Computed values

Formula; Symmetry; Functional; Bulk modulus K [GPa]; lab value
intermetallic MgTaRu2; Fm-3m; r2SCAN; 213; -
KLa3Pd2Te3 (potassium lanthanum palladium telluride); P-3m1; r2SCAN+rVV10; 45; -
ScTaGe (scandium tantalum germanide); P-62m; r2SCAN; 118; -
MoSb2O8; P-1; r2SCAN; 108; -
Ba7Ca8Ni(O2)16; P1; r2SCAN; 82; -
MgSc4Al6O16; P2/c; r2SCAN; 153; -
LuZrN2 (lutetium zirconium nitride); R-3m; r2SCAN; 227; -
VSi2 (vanadium disilicide); Cmcm; r2SCAN; 161; VSi2 (P6222): bulk modulus 167.2 GPa (single crystal, Hill average of measured single-crystal elastic constants)
3R-copper aluminum oxide; -; PBEsol; 182; bulk modulus 200 GPa (high-pressure X-ray diffraction)
Zn19Hf20N40 (zinc hafnium nitride); Cm; r2SCAN; 190; -
GaSiSe; P63mc; r2SCAN+D4; 38; -
GeTa2Te4; Pnnm; r2SCAN+rVV10; 62; -